Computed values

Within PBE+D3(BJ), Re2S3Te (P3m1) is found to have a density of 8.860 g/cm³, a mean distance to the nearest neighbour of 2.445 Å, a lattice constant a of 3.227 Å, a lattice constant c of 12.39 Å and a mean distance from the Re site to its 6 nearest neighbours of 2.483 Å.
Within PBEsol, BaAl$_2$HfO$_6$ (barium aluminum hafnium oxide) (R32, #155) is found to have a density of 7.170 g/cm³, a mean distance to the nearest neighbour of 1.993 Å, a lattice constant a of 5.340 Å and a lattice constant c of 13.11 Å.
Within PBE, Sn5Ge3C2 (Cm) is found to have a density of 5.863 g/cm³, a mean distance to the nearest neighbour of 2.345 Å, a lattice constant a of 13.34 Å, a lattice constant b of 3.991 Å, a lattice constant c of 10.12 Å and a β of the conventional cell of 118.6 °.
SrRuPt (Imma) was studied in PBEsol, where its density equals 11.23 g/cm³, its mean distance to the nearest neighbour equals 2.779 Å, its lattice constant a equals 5.044 Å, its lattice constant b equals 5.558 Å, its lattice constant c equals 8.100 Å and its mean distance from the Ru site to its 6 nearest neighbours equals 2.681 Å.
Within PBEsol, Ru2CoPdSi8 (R3m) is found to have a density of 5.695 g/cm³, a mean distance to the nearest neighbour of 2.373 Å, a lattice constant a of 3.786 Å, a lattice constant c of 41.72 Å and a mean distance from the Pd site to its 8 nearest neighbours of 2.498 Å.
Ti$_3$TaSi$_4$ (titanium tantalum silicide) (Pmmm, #47) was studied in PBEsol, where its density equals 6.259 g/cm³, its mean distance to the nearest neighbour equals 2.586 Å, its lattice constant a equals 3.558 Å, its lattice constant b equals 4.313 Å, its lattice constant c equals 7.554 Å and its mean distance from the Ta site to its 12 nearest neighbours equals 2.763 Å.
Within PBEsol, ZnPbSe2 (R-3m) is found to have a density of 7.778 g/cm³, a mean distance to the nearest neighbour of 2.768 Å, a lattice constant a of 3.988 Å, a lattice constant c of 20.02 Å and a mean distance from the Zn site to its 6 nearest neighbours of 2.683 Å.
Within r2SCAN, the Zr-Nb-Zn compound ZrNbZn$_2$ (Amm2, #38) is found to have a density of 7.475 g/cm³, a mean distance to the nearest neighbour of 2.639 Å, a lattice constant a of 4.059 Å, a lattice constant b of 3.214 Å, a lattice constant c of 10.72 Å and a mean distance from the Zn site to its 11 nearest neighbours of 2.860 Å.
Within PBEsol, SrSO$_3$ (P2$_1$/m, #11) is found to have a density of 4.006 g/cm³, a mean distance to the nearest neighbour of 1.753 Å, a lattice constant a of 4.403 Å, a lattice constant b of 5.250 Å, a lattice constant c of 6.256 Å and a β of the conventional cell of 106.0 °. In experiments on SrSO3 (orthorhombic), the density is 3.9 g/cm³.
GeTe (P6$_3$/mmc, #194) was studied in PBE, where its density equals 6.053 g/cm³, its mean distance to the nearest neighbour equals 3.020 Å, its lattice constant a equals 4.175 Å, its lattice constant c equals 7.278 Å and its shortest distance from Ge to another atom equals 3.020 Å. In the lab, GeTe (R3m) shows a density of 6.2 g/cm³ (approximate).
Within PBEsol, ordered AlSb$_{0.75}$P$_{0.25}$ (P-43m, #215) (-2% (001) biaxial strain) is found to have a density of 3.980 g/cm³, a mean distance to the nearest neighbour of 2.500 Å, a shortest distance from Al to its first shell of neighbours of 2.421 Å, a longest distance from Al to its first shell of neighbours of 2.633 Å and a strain normal to the (001) plane of 1.977 %.
SrSnZr$_2$O$_6$ (strontium tin zirconium oxide) (P4/mmm, #123) was studied in PBE, where its density equals 5.535 g/cm³, its mean distance to the nearest neighbour equals 2.257 Å, its lattice constant a equals 4.173 Å, its lattice constant c equals 8.352 Å and its mean distance from the Sr site to its 12 nearest neighbours equals 2.930 Å.
Within PBEsol, InBN$_2$ (R3m, #160) is found to have a density of 6.124 g/cm³, a mean distance to the nearest neighbour of 1.701 Å, a lattice constant a of 3.050 Å, a lattice constant c of 15.52 Å and a mean distance from the B site to its 4 nearest neighbours of 1.741 Å.
Within PBE, YLuAl2O6 (R3, rhombohedral) is found to have a density of 6.622 g/cm³, a mean distance to the nearest neighbour of 1.963 Å, a lattice constant a of 5.287 Å and a lattice constant c of 12.86 Å.
In$_4$ScSbAs$_5$N (P3m1, #156) was studied in PBEsol, where its density equals 5.231 g/cm³, its mean distance to the nearest neighbour equals 2.522 Å, its lattice constant a equals 4.346 Å, its lattice constant c equals 19.69 Å and its mean distance from the Sb site to its first shell of neighbours equals 2.028 Å.
ZrCl4 (P2/c) was studied in PBE+D3(BJ), where its density equals 2.809 g/cm³, its mean distance to the nearest neighbour equals 2.395 Å, its lattice constant a equals 6.322 Å, its lattice constant b equals 7.408 Å, its lattice constant c equals 6.208 Å and its β of the conventional cell equals 108.6 °. In experiments on ZrCl4 (P2/c), the density is 2.8 g/cm³ (298 K) and a = 6.361, b = 7.407, c = 6.256 Å (X-ray diffraction, on the paper's own axes).
AlP$_3$N$_4$ (Pmm2, #25) was studied in PBE+D3(BJ), where its density equals 3.221 g/cm³, its mean distance to the nearest neighbour equals 1.727 Å, its lattice constant a equals 3.471 Å, its lattice constant b equals 5.702 Å, its lattice constant c equals 4.583 Å and its mean distance from the P site to its 3 nearest neighbours equals 1.776 Å.
Within PBEsol, the Li-Co-Ga compound LiCoGa$_2$ (Fm-3m, #225) is found to have a density of 6.911 g/cm³, a mean distance to the nearest neighbour of 2.521 Å, a lattice constant a of 5.822 Å and a mean distance from the Co site to its 8 nearest neighbours of 2.521 Å.
BaSb2 (Pa-3) was studied in PBE, where its density equals 4.497 g/cm³, its mean distance to the nearest neighbour equals 2.966 Å, its lattice constant a equals 8.255 Å and its shortest distance from Ba to another atom equals 3.527 Å.
Ge$_3$C (P6$_3$mc, #186) was studied in r2SCAN, where its density equals 5.563 g/cm³, its mean distance to the nearest neighbour equals 2.130 Å, its lattice constant a equals 3.611 Å, its lattice constant c equals 12.16 Å and its mean distance from the C site to its 4 nearest neighbours equals 2.127 Å.
Zn$_6$B$_2$C$_3$O$_3$ (Pmm2, #25) was studied in PBE, where its density equals 4.984 g/cm³, its mean distance to the nearest neighbour equals 1.763 Å, its lattice constant a equals 3.034 Å, its lattice constant b equals 6.535 Å, its lattice constant c equals 8.368 Å and its mean distance from the Zn site to its first shell of neighbours equals 2.222 Å.
FeAl2O4 (Fd-3m) (+0.75% biaxial strain in the (001) plane) was studied in PBEsol, where its density equals 4.275 g/cm³, its mean distance to the nearest neighbour equals 1.923 Å, its shortest distance from Fe to its first shell of neighbours equals 1.971 Å, its longest distance from Fe to its first shell of neighbours equals 1.971 Å and its strain normal to the (001) plane equals -0.925 %. In the lab, unstrained FeAl2O4 (cubic, Fd-3m) shows a density of 4.3 g/cm³ (298 K).
ZrGe$_3$O$_8$ (P2/c, #13) (P2/c-type order, 50% pairs of dissimilar atoms) was studied in PBEsol, where its density equals 5.275 g/cm³, its mean distance to the nearest neighbour equals 1.911 Å, its lattice constant a equals 5.360 Å, its lattice constant b equals 10.76 Å, its lattice constant c equals 5.483 Å and its β of the conventional cell equals 119.5 °.
HgGeBi$_2$ (P3m1, #156) was studied in PBEsol, where its density equals 8.229 g/cm³, its mean distance to the nearest neighbour equals 2.784 Å, its lattice constant a equals 4.628 Å, its lattice constant c equals 7.519 Å and its mean distance from the Ge site to its 4 nearest neighbours equals 2.829 Å.